DFT results

* In2HfBr6 (C2/m, No. 12): PET-MAD-S 1.6 (machine-learned potential) (remark: without LO-TO splitting) highest-frequency Γ mode without LO–TO splitting 206 cm⁻¹
* Sr3InO (Pm-3m, No. 221), biaxially strained by -1% in the (001) plane: BEEF-vdW theoretical E_g 0.00 eV
* Sc6Sn2SiTe3 (C2/m, No. 12): revTPSS electronic DOS in a window of about ±0.4 eV centered on the Fermi energy 0.318 states/eV per atom
* SnPb3S3Se (R3m): LDA (remark: without LO-TO splitting) highest-frequency Γ mode without LO–TO splitting 231 cm⁻¹
* Sr3Ga2O6 (I4/mmm, No. 139): PBEsol (remark: without LO-TO splitting) highest-frequency Γ mode without LO–TO splitting 640 cm⁻¹
* MgAu2F8 (C2/m, No. 12), biaxially strained by -4.5% in the (001) plane: HSE06+D3(BJ) cell volume per atom 13.0 Å3/atom [experiment: unstrained MgAu2F8 (P21/c): volume 14.02 Å³/atom (diffraction)]
* In4GaP2Sb3 (R3m, No. 160), (0001) in-plane biaxial strain of +2%, no out-of-plane cell relaxation: PBEsol (remark: without LO-TO splitting) highest-frequency Γ mode without LO–TO splitting 320 cm⁻¹
* NiCu6Zn (P4/mmm, No. 123): r2SCAN phonon-induced electrical resistivity parallel to the basal plane at 300 K 4.290 μΩ-cm, phonon-induced electrical resistivity in the c direction at 300 K 3.655 μΩ-cm, electron-phonon coupling constant λ 0.147, mean free path l_e of conduction electrons at 300 K 23.47 nm